Relaxed structures from a DFT study of Na on Dy's site in Dy2O3 (Ia-3)

They can include metastable forms and reference structures, such as a clean host or a free molecule. Learned potentials proposed many of the starting structures, and made any amorphous part.

A periodic cell (Dy31NaO48, charge -2), relaxed in r2SCAN:
80
Lattice="0 0 -10.5989 0 10.5989 0 10.5989 0 0" pbc="T T T"
Na 0.008 0.017 -10.581
Dy 7.961 7.618 -10.582
Dy 2.614 8.307 -10.588
O 3.798 1.375 -9.55
O 6.785 3.925 -9.561
O 1.493 6.647 -9.565
O 8.991 9.146 -9.439
O 1.049 3.799 -9.227
O 6.339 6.785 -9.224
O 4.299 9.109 -9.221
O 6.644 1.035 -9.107
O 9.44 1.602 -9.149
O 3.935 4.264 -9.095
O 9.217 6.298 -9.114
O 1.448 9.443 -9.003
Dy 5.297 2.641 -8.303
Dy 10.581 7.986 -8.313
Dy 8.306 0.015 -7.987
Dy 2.296 5.298 -7.96
Dy 7.606 5.284 -7.962
Dy 2.98 10.578 -7.966
Dy 10.58 2.637 -7.62
Dy 5.314 7.959 -7.609
O 1.375 1.048 -6.802
O 9.22 4.258 -6.788
O 3.932 6.342 -6.805
O 6.672 9.558 -6.788
O 4.262 1.506 -6.665
O 6.34 3.798 -6.669
O 1.039 6.787 -6.678
O 9.562 9.105 -6.648
O 9.11 1.38 -6.301
O 1.506 3.936 -6.337
O 6.8 6.665 -6.345
O 3.812 9.22 -6.344
Dy 5.298 -0.001 -5.302
Dy 10.597 -0.001 -5.303
Dy 2.639 2.297 -5.302
Dy 7.957 2.991 -5.288
Dy -0.001 5.299 -5.302
Dy 5.298 5.299 -5.302
Dy 2.637 7.606 -5.318
Dy 7.956 8.3 -5.301
O 6.783 1.377 -4.261
O 3.796 3.932 -4.26
O 9.09 6.661 -4.268
O 1.486 9.219 -4.307
O 1.033 1.492 -3.955
O 9.556 3.812 -3.928
O 4.255 6.802 -3.935
O 6.333 9.09 -3.94
O 3.923 1.038 -3.816
O 6.665 4.255 -3.799
O 1.377 6.339 -3.817
O 9.221 9.55 -3.802
Dy 5.281 2.638 -2.994
Dy 0.019 7.961 -2.986
Dy 7.615 0.019 -2.639
Dy 2.992 5.313 -2.643
Dy 8.3 5.301 -2.643
Dy 2.288 10.582 -2.616
Dy 0.018 2.614 -2.292
Dy 5.3 7.958 -2.3
O 9.144 1.162 -1.608
O 1.38 4.301 -1.489
O 6.661 6.334 -1.51
O 1.166 8.986 -1.461
O 3.953 9.564 -1.496
O 6.297 1.489 -1.381
O 4.258 3.814 -1.38
O 9.548 6.8 -1.378
O 1.6 1.448 -1.158
O 6.798 9.224 -1.052
O 9.104 3.953 -1.038
O 3.812 6.673 -1.043
Dy 5.298 -0.001 -0.002
Dy 7.984 2.291 -0.016
Dy 2.636 2.979 -0.022
Dy 5.299 5.299 -0.003
Dy 10.597 5.3 -0.003

A periodic cell (Dy31NaO48), relaxed in r2SCAN with forces of up to 0.15 eV/Å left:
80
Lattice="0 0 -10.5989 0 10.5989 0 10.5989 0 0" pbc="T T T"
Dy 0.014 5.281 -10.585
Dy 7.928 7.631 -10.578
Dy 2.887 8.113 -10.55
O 1.229 9.458 -9.78
O 3.813 1.381 -9.566
O 6.8 3.92 -9.559
O 1.533 6.652 -9.517
O 8.94 9.16 -9.419
O 1.054 3.799 -9.208
O 6.307 6.782 -9.227
O 4.252 9.105 -9.169
O 6.629 1.024 -9.116
O 9.386 1.642 -9.131
O 3.952 4.277 -9.099
O 9.23 6.335 -9.08
Dy 10.531 7.955 -8.394
Dy 5.316 2.659 -8.313
Dy 8.286 0.028 -7.965
Dy 3.062 0.071 -7.949
Dy 2.316 5.291 -7.931
Dy 7.607 5.278 -7.95
Dy 10.568 2.634 -7.617
Dy 5.319 7.937 -7.577
O 1.367 0.952 -6.869
O 9.22 4.255 -6.792
O 3.927 6.358 -6.774
O 6.67 9.555 -6.778
O 4.241 1.462 -6.709
O 6.345 3.785 -6.67
O 1.043 6.827 -6.683
O 9.614 9.099 -6.671
O 9.144 1.36 -6.256
O 1.498 3.915 -6.326
O 6.818 6.66 -6.337
O 3.769 9.243 -6.336
Dy 2.64 2.299 -5.311
Dy 7.968 2.986 -5.282
Dy 0.007 5.301 -5.328
Dy 5.303 5.288 -5.305
Dy 2.631 7.622 -5.276
Dy 7.973 8.305 -5.329
Dy 0.008 10.583 -5.27
Dy 5.312 10.579 -5.29
O 6.772 1.37 -4.273
O 3.807 3.899 -4.286
O 9.135 6.699 -4.232
O 1.065 1.501 -3.973
O 4.247 6.78 -3.95
O 6.349 9.084 -3.964
O 1.494 9.199 -4.034
O 9.564 3.839 -3.941
O 3.92 1.031 -3.801
O 6.678 4.256 -3.794
O 1.355 6.34 -3.804
O 9.227 9.522 -3.795
Dy 5.299 2.643 -3.002
Dy 10.525 7.883 -2.99
Dy 7.616 0.026 -2.655
Dy 2.993 5.266 -2.678
Dy 2.373 0.072 -2.582
Dy 8.304 5.286 -2.636
Dy 5.342 7.922 -2.357
Dy 0.018 2.653 -2.325
O 9.126 1.211 -1.652
O 1.379 4.329 -1.477
O 6.691 6.335 -1.511
O 3.935 9.472 -1.492
O 6.28 1.471 -1.385
O 4.26 3.786 -1.394
O 9.568 6.82 -1.341
O 1.595 1.503 -1.182
O 3.874 6.591 -1.113
O 6.794 9.222 -1.073
O 9.109 3.973 -1.028
O 1.099 9.161 -0.698
Dy 5.324 0.005 -0.015
Na 10.378 0.255 -0.036
Dy 7.959 2.316 -0.03
Dy 2.64 3.001 -0.017
Dy 5.339 5.247 -0.03

A periodic cell (Dy31NaO48, charge +2), relaxed in r2SCAN with forces of up to 0.76 eV/Å left:
80
Lattice="0 0 -10.5989 0 10.5989 0 10.5989 0 0" pbc="T T T"
Dy 5.312 0.01 -10.593
Dy 2.68 2.97 -10.567
Dy 0.017 5.259 -10.568
Dy 7.96 7.617 -10.558
Dy 7.934 2.329 -10.526
Dy 2.825 8.205 -10.408
Na 0.094 0.118 -10.249
O 3.802 1.347 -9.552
O 1.511 6.616 -9.561
O 6.814 3.893 -9.541
O 9.017 9.158 -9.412
O 1.07 3.78 -9.215
O 6.349 6.756 -9.209
O 4.363 9.073 -9.196
O 6.636 1.018 -9.102
O 9.422 1.606 -9.139
O 3.939 4.232 -9.098
O 9.236 6.302 -9.114
O 1.49 9.398 -9.105
Dy 5.307 2.623 -8.266
Dy 0.012 7.956 -8.304
Dy 8.296 0.007 -7.948
Dy 2.316 5.289 -7.935
Dy 7.634 5.267 -7.943
Dy 2.984 10.568 -7.949
Dy 0.002 2.638 -7.605
Dy 5.341 7.915 -7.572
O 1.391 1.017 -6.813
O 9.241 4.24 -6.781
O 3.946 6.327 -6.778
O 6.687 9.537 -6.772
O 4.275 1.467 -6.678
O 6.357 3.781 -6.659
O 1.067 6.8 -6.66
O 9.592 9.093 -6.618
O 9.152 1.35 -6.282
O 1.516 3.93 -6.342
O 6.832 6.647 -6.327
O 3.793 9.21 -6.32
Dy 0.048 0.02 -5.305
Dy 2.696 2.343 -5.348
Dy 7.976 2.97 -5.294
Dy 0.024 5.275 -5.328
Dy 5.319 5.273 -5.284
Dy 2.662 7.596 -5.27
Dy 7.929 8.272 -5.334
Dy 5.306 10.588 -5.329
O 6.804 1.338 -4.259
O 3.849 3.91 -4.242
O 9.124 6.677 -4.241
O 1.49 9.194 -4.062
O 1.127 1.558 -3.995
O 9.586 3.81 -3.929
O 4.258 6.768 -3.914
O 6.321 9.073 -3.921
O 3.968 1.046 -3.794
O 6.712 4.24 -3.789
O 1.367 6.314 -3.785
O 9.205 9.526 -3.829
Dy 10.519 7.84 -3.074
Dy 5.349 2.65 -2.981
Dy 2.386 0.11 -2.708
Dy 7.51 10.507 -2.698
Dy 3.019 5.268 -2.641
Dy 8.304 5.26 -2.63
Dy 0.109 2.709 -2.364
Dy 5.273 7.9 -2.285
O 10.313 0 -1.952
O 9.318 0.964 -1.626
O 1.401 4.247 -1.491
O 6.699 6.324 -1.496
O 6.435 1.448 -1.388
O 4.285 3.76 -1.359
O 3.758 9.476 -1.431
O 9.636 6.839 -1.35
O 1.561 1.39 -1.103
O 9.136 3.848 -1.077
O 6.741 9.195 -1.055
O 3.842 6.616 -1.019
Dy 5.343 5.263 -0.006

A periodic cell (Dy31NaO48, charge +4), relaxed in r2SCAN with forces of up to 0.43 eV/Å left:
80
Lattice="0 0 -10.5989 0 10.5989 0 10.5989 0 0" pbc="T T T"
Dy 0.013 5.28 -10.583
Dy 7.932 7.621 -10.588
Dy 2.906 8.087 -10.542
O 1.214 9.491 -9.774
O 3.803 1.361 -9.573
O 6.79 3.911 -9.556
O 1.517 6.667 -9.515
O 8.966 9.176 -9.416
O 1.056 3.789 -9.211
O 6.315 6.775 -9.232
O 4.248 9.095 -9.174
O 6.632 1.034 -9.113
O 9.364 1.661 -9.132
O 3.937 4.27 -9.107
O 9.23 6.335 -9.079
Dy 10.532 7.922 -8.361
Dy 5.303 2.659 -8.293
Dy 8.273 0.04 -7.942
Dy 3.045 0.053 -7.931
Dy 2.321 5.292 -7.925
Dy 7.608 5.274 -7.942
Dy 10.583 2.641 -7.598
Dy 5.324 7.932 -7.581
O 1.363 0.962 -6.858
O 9.225 4.251 -6.781
O 3.924 6.35 -6.777
O 6.68 9.559 -6.786
O 4.234 1.449 -6.722
O 6.349 3.78 -6.67
O 1.041 6.836 -6.684
O 9.608 9.096 -6.675
O 9.14 1.353 -6.275
O 1.495 3.924 -6.339
O 6.816 6.662 -6.342
O 3.771 9.236 -6.336
Dy 2.653 2.304 -5.326
Dy 7.956 2.98 -5.286
Dy 0.005 5.307 -5.322
Dy 5.308 5.281 -5.31
Dy 2.644 7.632 -5.269
Dy 7.966 8.291 -5.32
Dy 0.025 10.584 -5.267
Dy 5.302 10.586 -5.303
O 6.772 1.368 -4.27
O 3.813 3.904 -4.291
O 9.143 6.709 -4.223
O 1.077 1.499 -3.966
O 4.252 6.78 -3.954
O 6.353 9.085 -3.967
O 1.495 9.2 -4.036
O 9.569 3.842 -3.938
O 3.923 1.04 -3.817
O 6.686 4.259 -3.794
O 1.358 6.341 -3.794
O 9.233 9.534 -3.793
Dy 5.3 2.646 -3.01
Dy 10.531 7.889 -2.994
Dy 7.606 0.011 -2.676
Dy 2.996 5.26 -2.691
Dy 8.297 5.3 -2.651
Dy 2.404 0.062 -2.62
Dy 0.018 2.659 -2.358
Dy 5.335 7.917 -2.364
O 9.117 1.225 -1.666
O 1.382 4.279 -1.484
O 6.703 6.349 -1.504
O 3.917 9.458 -1.486
O 6.29 1.466 -1.383
O 4.255 3.771 -1.393
O 9.596 6.832 -1.326
O 1.573 1.469 -1.175
O 3.879 6.58 -1.115
O 6.801 9.218 -1.074
O 9.105 3.966 -1.043
O 1.121 9.262 -0.617
Na 10.336 0.291 -0.024
Dy 7.927 2.337 -0.045
Dy 2.657 2.987 -0.001
Dy 5.346 5.245 -0.039
Dy 5.306 10.583 -0.016

A periodic cell (Dy31NaO48, charge -1, atomic moments summing to 0.8 μB), relaxed in r2SCAN:
80
Lattice="0 0 -10.5989 0 10.5989 0 10.5989 0 0" pbc="T T T"
Dy 7.956 7.609 -10.589
Dy 2.627 8.294 -10.588
O 3.801 1.371 -9.555
O 6.786 3.92 -9.561
O 1.497 6.643 -9.565
O 9 9.144 -9.44
O 9.439 1.592 -9.153
O 1.048 3.794 -9.228
O 6.342 6.78 -9.226
O 4.293 9.107 -9.223
O 6.648 1.032 -9.106
O 3.935 4.256 -9.099
O 9.221 6.302 -9.115
O 1.45 9.432 -9.006
Dy 5.298 2.641 -8.299
Dy 10.586 7.968 -8.304
Dy 8.3 0.009 -7.976
Dy 2.304 5.291 -7.957
Dy 7.607 5.279 -7.959
Dy 2.985 10.581 -7.96
Dy 10.585 2.638 -7.619
Dy 5.315 7.95 -7.61
O 1.374 1.044 -6.802
O 9.223 4.252 -6.79
O 3.933 6.339 -6.805
O 6.676 9.554 -6.789
O 4.26 1.499 -6.669
O 6.344 3.793 -6.67
O 1.04 6.781 -6.679
O 9.563 9.098 -6.651
O 9.112 1.374 -6.311
O 1.505 3.929 -6.342
O 6.802 6.662 -6.347
O 3.815 9.218 -6.345
Dy 2.646 2.299 -5.305
Dy 7.956 2.989 -5.288
Dy 0.001 5.294 -5.304
Dy 5.3 5.295 -5.304
Dy 2.645 7.601 -5.318
Dy 7.954 8.291 -5.3
Dy 0.001 10.594 -5.303
Dy 5.3 10.594 -5.303
O 6.787 1.372 -4.261
O 3.799 3.928 -4.259
O 9.096 6.659 -4.265
O 1.488 9.216 -4.295
O 1.038 1.493 -3.954
O 9.559 3.808 -3.928
O 4.256 6.796 -3.937
O 6.338 9.091 -3.938
O 3.925 1.036 -3.817
O 6.667 4.251 -3.802
O 1.377 6.337 -3.818
O 9.225 9.547 -3.804
Dy 5.285 2.639 -2.996
Dy 0.013 7.951 -2.989
Dy 7.615 0.01 -2.647
Dy 2.992 5.309 -2.647
Dy 8.296 5.297 -2.649
Dy 2.301 10.583 -2.63
Dy 0.012 2.621 -2.303
Dy 5.303 7.949 -2.308
O 9.15 1.156 -1.599
O 1.378 4.286 -1.491
O 6.666 6.333 -1.508
O 1.163 8.996 -1.455
O 3.952 9.557 -1.501
O 6.308 1.482 -1.382
O 4.258 3.809 -1.38
O 9.552 6.794 -1.378
O 1.597 1.446 -1.166
O 6.8 9.22 -1.052
O 9.103 3.946 -1.04
O 3.814 6.669 -1.044
Na 10.592 0.003 -0.005
Dy 7.973 2.294 -0.015
Dy 2.644 2.979 -0.018
Dy 0 5.294 -0.003
Dy 5.301 5.295 -0.004
Dy 5.299 10.594 -0.004

A periodic cell (Dy31NaO48, charge +1, atomic moments summing to 0.9 μB), relaxed in r2SCAN with forces of up to 0.62 eV/Å left:
80
Lattice="0 0 -10.5989 0 10.5989 0 10.5989 0 0" pbc="T T T"
Na 10.3 0.285 -10.569
Dy 2.657 3.008 -10.59
Dy 0.006 5.277 -10.595
Dy 7.936 7.644 -10.584
Dy 2.933 8.104 -10.51
O 3.786 1.363 -9.577
O 6.791 3.914 -9.565
O 1.512 6.693 -9.536
O 1.329 9.581 -9.525
O 8.978 9.173 -9.432
O 1.056 3.812 -9.222
O 6.316 6.781 -9.237
O 4.287 9.102 -9.17
O 6.615 1.02 -9.127
O 9.364 1.671 -9.132
O 3.941 4.273 -9.115
O 9.229 6.323 -9.097
Dy 10.51 7.938 -8.355
Dy 5.311 2.653 -8.318
Dy 8.29 0.038 -7.974
Dy 7.605 5.268 -7.961
Dy 3.045 0.048 -7.944
Dy 2.309 5.296 -7.942
Dy 10.568 2.635 -7.628
Dy 5.333 7.928 -7.574
O 1.366 0.959 -6.857
O 9.221 4.25 -6.797
O 3.924 6.35 -6.785
O 6.678 9.555 -6.792
O 4.237 1.46 -6.722
O 6.342 3.776 -6.681
O 1.035 6.822 -6.686
O 9.607 9.101 -6.664
O 9.146 1.356 -6.268
O 1.502 3.917 -6.348
O 6.82 6.652 -6.347
O 3.768 9.233 -6.338
Dy 2.646 2.306 -5.335
Dy 7.962 2.977 -5.3
Dy 0.008 5.281 -5.344
Dy 5.306 5.282 -5.316
Dy 2.644 7.604 -5.283
Dy 7.956 8.306 -5.339
Dy 0 10.589 -5.278
Dy 5.321 10.581 -5.314
O 6.776 1.366 -4.281
O 3.812 3.896 -4.29
O 9.124 6.683 -4.259
O 1.08 1.501 -3.962
O 6.337 9.083 -3.97
O 1.496 9.187 -4.032
O 9.562 3.825 -3.946
O 4.246 6.764 -3.949
O 3.933 1.036 -3.821
O 6.686 4.256 -3.803
O 1.355 6.316 -3.814
O 9.22 9.519 -3.806
Dy 10.506 7.856 -3.066
Dy 5.315 2.647 -3.014
Dy 7.607 0.014 -2.663
Dy 2.41 0.07 -2.664
Dy 2.997 5.25 -2.687
Dy 8.293 5.287 -2.651
Dy 5.337 7.916 -2.364
Dy 10.569 2.644 -2.347
O 9.122 1.198 -1.652
O 1.376 4.253 -1.493
O 6.701 6.34 -1.517
O 3.889 9.452 -1.493
O 6.278 1.467 -1.394
O 4.256 3.776 -1.396
O 9.613 6.857 -1.351
O 1.567 1.441 -1.167
O 3.866 6.588 -1.1
O 6.778 9.218 -1.077
O 9.099 3.983 -1.042
O 1.169 9.38 -0.375
Dy 5.322 0.002 -0.022
Dy 7.942 2.317 -0.036
Dy 5.353 5.245 -0.036

A periodic cell (Dy31NaO48, charge +3, atomic moments summing to 2.6 μB), relaxed in r2SCAN with forces of up to 0.58 eV/Å left:
80
Lattice="0 0 -10.5989 0 10.5989 0 10.5989 0 0" pbc="T T T"
Dy 2.672 3.013 -10.58
Dy 0.017 5.278 -10.564
Dy 7.927 2.334 -10.531
Dy 2.843 8.196 -10.414
Na 0.177 0.176 -10.225
O 3.79 1.356 -9.571
O 1.526 6.607 -9.554
O 6.822 3.902 -9.539
O 9.022 9.189 -9.412
O 1.052 3.782 -9.214
O 6.347 6.753 -9.223
O 4.373 9.084 -9.202
O 6.623 1.024 -9.096
O 9.415 1.565 -9.145
O 3.943 4.238 -9.086
O 9.235 6.402 -9.098
O 1.505 9.398 -9.11
Dy 5.305 2.644 -8.262
Dy 0.097 7.944 -8.27
Dy 8.256 0.07 -7.869
Dy 2.32 5.277 -7.925
Dy 7.627 5.289 -7.931
Dy 2.988 10.569 -7.942
Dy 0.003 2.635 -7.597
Dy 5.335 7.914 -7.575
O 1.383 1.009 -6.81
O 9.242 4.25 -6.788
O 3.93 6.332 -6.772
O 6.677 9.539 -6.771
O 4.268 1.478 -6.689
O 6.362 3.784 -6.667
O 1.068 6.801 -6.651
O 9.571 9.101 -6.688
O 9.143 1.364 -6.277
O 1.505 3.918 -6.347
O 6.809 6.64 -6.333
O 3.788 9.208 -6.327
Dy 0.034 0.012 -5.295
Dy 2.688 2.333 -5.337
Dy 7.968 2.98 -5.284
Dy 0.022 5.272 -5.317
Dy 5.311 5.275 -5.283
Dy 2.665 7.601 -5.257
Dy 7.928 8.263 -5.34
Dy 5.291 10.588 -5.327
O 6.795 1.343 -4.275
O 3.836 3.905 -4.242
O 9.117 6.663 -4.243
O 1.476 9.194 -4.065
O 1.102 1.537 -3.978
O 9.601 3.796 -3.92
O 4.258 6.767 -3.917
O 6.314 9.072 -3.93
O 9.182 9.521 -3.862
O 3.965 1.044 -3.802
O 6.707 4.239 -3.794
O 1.359 6.322 -3.787
Dy 10.494 7.852 -3.078
Dy 5.343 2.651 -2.983
Dy 2.394 0.102 -2.705
Dy 3.012 5.277 -2.651
Dy 7.513 10.506 -2.732
Dy 8.301 5.245 -2.64
Dy 0.117 2.704 -2.348
Dy 5.27 7.898 -2.3
O 10.35 10.466 -1.886
O 9.394 0.844 -1.619
O 1.393 4.268 -1.475
O 6.7 6.322 -1.503
O 6.461 1.45 -1.395
O 4.283 3.769 -1.362
O 3.769 9.475 -1.431
O 9.616 6.837 -1.345
O 1.61 1.404 -1.097
O 9.146 3.834 -1.07
O 6.762 9.198 -1.056
O 3.848 6.614 -1.028
Dy 5.314 0.007 -0.007
Dy 5.335 5.259 -0.014
Dy 7.907 7.58 -0.015

A periodic cell (Dy31NaO48, charge -2), relaxed in r2SCAN:
80
Lattice="0 0 -10.5989 0 10.5989 0 10.5989 0 0" pbc="T T T"
Dy 5.29 5.306 -10.589
Dy 7.937 7.602 -10.598
Dy 2.652 8.315 -10.561
Dy 0.02 10.584 -10.578
Dy 5.267 10.587 -10.556
O 3.912 1.47 -9.704
O 6.796 3.923 -9.566
O 1.498 6.648 -9.565
O 9.07 9.223 -9.559
O 4.339 8.994 -9.309
O 9.553 1.498 -9.23
O 1.038 3.8 -9.23
O 6.363 6.773 -9.223
O 1.302 9.478 -9.178
O 6.691 1.035 -9.099
O 3.917 4.28 -9.101
O 9.229 6.331 -9.117
Dy 5.263 2.608 -8.305
Dy 0.006 7.96 -8.301
Dy 8.294 0 -7.952
Dy 2.298 5.301 -7.952
Dy 7.595 5.3 -7.952
Na 2.949 10.587 -7.949
Dy 0.008 2.638 -7.601
Dy 5.263 7.993 -7.599
O 9.229 4.267 -6.788
O 3.918 6.32 -6.801
O 6.691 9.564 -6.804
O 1.302 1.12 -6.725
O 6.365 3.828 -6.68
O 1.039 6.8 -6.672
O 9.554 9.102 -6.672
O 4.344 1.612 -6.591
O 9.07 1.376 -6.344
O 1.499 3.952 -6.339
O 6.795 6.677 -6.337
O 3.907 9.133 -6.204
Dy 0.019 0.017 -5.323
Dy 5.267 0.014 -5.347
Dy 2.651 2.283 -5.343
Dy 7.938 2.997 -5.305
Dy 0.003 5.303 -5.302
Dy 5.29 5.292 -5.315
Dy 2.668 7.614 -5.303
Dy 7.937 8.304 -5.301
O 3.799 3.931 -4.253
O 9.093 6.672 -4.258
O 1.484 9.223 -4.259
O 6.805 1.388 -4.242
O 1.032 1.488 -3.901
O 9.55 3.806 -3.926
O 4.259 6.781 -3.921
O 6.349 9.102 -3.925
O 3.917 1.042 -3.793
O 6.668 4.26 -3.803
O 1.359 6.34 -3.79
O 9.218 9.552 -3.801
Dy 5.291 2.639 -2.998
Dy 10.596 7.961 -2.999
Dy 2.297 0.001 -2.652
Dy 7.594 0 -2.652
Dy 2.993 5.3 -2.652
Dy 8.289 5.299 -2.652
Dy 10.595 2.639 -2.304
Dy 5.291 7.96 -2.307
O 9.217 1.048 -1.504
O 1.36 4.258 -1.514
O 6.667 6.338 -1.501
O 3.917 9.556 -1.511
O 6.351 1.497 -1.381
O 4.259 3.818 -1.384
O 9.55 6.793 -1.377
O 1.032 9.113 -1.401
O 3.799 6.668 -1.051
O 6.806 9.211 -1.064
O 1.484 1.376 -1.045
O 9.092 3.928 -1.046
Dy 7.937 2.295 -0.003
Dy 2.667 2.986 0
Dy 0.004 5.295 -0.003

A periodic cell (Dy31NaO48), relaxed in r2SCAN with forces of up to 0.17 eV/Å left:
80
Lattice="0 0 -10.5989 0 10.5989 0 10.5989 0 0" pbc="T T T"
Dy 5.32 5.302 -10.581
Dy 7.947 7.618 -10.589
Dy 5.288 10.594 -10.565
O 3.921 1.473 -9.718
O 6.786 3.93 -9.558
O 9.134 9.228 -9.563
O 1.49 6.791 -9.511
O 9.492 1.551 -9.257
O 4.281 9.003 -9.302
O 1.029 3.836 -9.246
O 6.367 6.785 -9.219
O 6.685 1.032 -9.091
O 3.91 4.293 -9.11
O 9.243 6.352 -9.079
O 1.035 10.123 -8.537
Dy 5.26 2.619 -8.303
Dy 10.55 7.937 -8.218
Dy 8.305 0 -7.949
Dy 2.297 5.299 -7.949
Dy 7.594 5.299 -7.948
Na 3.193 10.595 -7.947
Dy 10.551 2.662 -7.679
Dy 5.261 7.98 -7.594
O 1.035 0.472 -7.362
O 9.243 4.246 -6.819
O 3.91 6.306 -6.787
O 6.685 9.568 -6.805
O 6.368 3.814 -6.678
O 1.03 6.763 -6.652
O 4.284 1.597 -6.594
O 9.492 9.047 -6.64
O 1.491 3.807 -6.386
O 9.135 1.371 -6.334
O 6.786 6.67 -6.339
O 3.921 9.126 -6.179
Dy 5.288 0.004 -5.331
Dy 7.947 2.981 -5.308
Dy 0.006 5.277 -5.288
Dy 5.319 5.297 -5.316
Dy 2.681 7.603 -5.286
Dy 7.916 8.267 -5.288
Dy 10.567 10.514 -5.291
Dy 2.774 2.369 -5.244
O 6.824 1.381 -4.239
O 3.816 3.929 -4.24
O 9.127 6.663 -4.246
O 1.486 9.207 -4.207
O 1.06 1.484 -4.045
O 9.552 3.799 -3.936
O 4.272 6.768 -3.916
O 6.366 9.117 -3.919
O 3.942 1.066 -3.755
O 6.683 4.257 -3.802
O 1.368 6.326 -3.781
O 9.247 9.54 -3.802
Dy 5.34 2.642 -2.962
Dy 0.013 7.934 -2.958
Dy 2.324 0 -2.649
Dy 7.612 0 -2.649
Dy 3.006 5.3 -2.649
Dy 8.295 5.299 -2.649
Dy 0.012 2.665 -2.339
Dy 5.34 7.957 -2.336
O 9.246 1.059 -1.496
O 1.368 4.273 -1.517
O 6.682 6.342 -1.496
O 3.942 9.533 -1.542
O 6.366 1.482 -1.378
O 4.272 3.832 -1.382
O 9.552 6.8 -1.361
O 1.059 9.116 -1.253
O 1.486 1.392 -1.09
O 9.127 3.936 -1.051
O 3.817 6.67 -1.057
O 6.824 9.218 -1.059
Dy 2.773 8.229 -0.055
Dy 10.567 0.085 -0.007
Dy 7.916 2.332 -0.01
Dy 2.681 2.996 -0.012
Dy 0.006 5.322 -0.011

A periodic cell (Dy31NaO48, charge +2, atomic moments summing to 1.7 μB), relaxed in r2SCAN with forces of up to 1.04 eV/Å left:
80
Lattice="0 0 -10.5989 0 10.5989 0 10.5989 0 0" pbc="T T T"
Dy 5.318 5.291 -10.596
Dy 5.31 10.592 -10.589
O 3.88 1.442 -9.688
O 6.778 3.927 -9.553
O 1.477 6.808 -9.492
O 9.222 9.226 -9.534
O 9.515 1.54 -9.271
O 1.039 3.86 -9.259
O 4.248 9.022 -9.294
O 6.346 6.809 -9.222
O 6.686 1.028 -9.095
O 3.918 4.26 -9.108
O 9.213 6.322 -9.079
O 1.026 10.148 -8.477
Dy 5.277 2.613 -8.297
Dy 10.508 7.838 -8.191
Dy 7.562 5.299 -7.952
Na 3.291 0 -7.94
Dy 8.31 0 -7.949
Dy 2.309 5.299 -7.949
Dy 10.509 2.762 -7.707
Dy 5.274 7.984 -7.591
O 1.026 0.459 -7.419
O 9.211 4.279 -6.82
O 3.917 6.331 -6.789
O 6.688 9.568 -6.803
O 6.347 3.793 -6.675
O 4.25 1.583 -6.599
O 1.041 6.741 -6.639
O 9.517 9.06 -6.625
O 9.224 1.375 -6.363
O 1.475 3.793 -6.405
O 6.78 6.669 -6.345
O 3.884 9.153 -6.207
Dy 5.298 0.001 -5.31
Dy 7.955 2.975 -5.301
Dy 0.01 5.275 -5.272
Dy 5.314 5.305 -5.299
Dy 2.667 7.599 -5.268
Dy 7.919 8.263 -5.284
Dy 2.761 2.386 -5.223
Dy 10.531 10.501 -5.2
O 6.831 1.373 -4.265
O 3.82 3.938 -4.238
O 9.132 6.662 -4.245
O 1.485 9.21 -4.21
O 1.066 1.48 -4.039
O 9.549 3.792 -3.944
O 4.273 6.778 -3.917
O 6.362 9.116 -3.918
O 3.953 1.069 -3.762
O 6.693 4.25 -3.819
O 1.373 6.322 -3.776
O 9.239 9.53 -3.767
Dy 5.341 2.647 -2.967
Dy 0.017 7.923 -2.944
Dy 3.017 5.3 -2.647
Dy 8.291 5.299 -2.648
Dy 2.345 10.597 -2.65
Dy 7.595 10.597 -2.65
Dy 0.016 2.676 -2.354
Dy 5.342 7.952 -2.333
O 9.238 1.067 -1.532
O 1.373 4.278 -1.526
O 6.692 6.348 -1.482
O 3.954 9.53 -1.532
O 6.362 1.483 -1.381
O 4.272 3.82 -1.38
O 9.548 6.803 -1.358
O 1.066 9.119 -1.255
O 1.488 1.391 -1.087
O 9.133 3.935 -1.055
O 3.821 6.66 -1.056
O 6.834 9.226 -1.035
Dy 10.527 0.099 -0.097
Dy 2.76 8.212 -0.079
Dy 7.919 2.338 -0.015
Dy 2.661 3.006 -0.029
Dy 0.01 5.326 -0.031
Dy 7.955 7.622 0
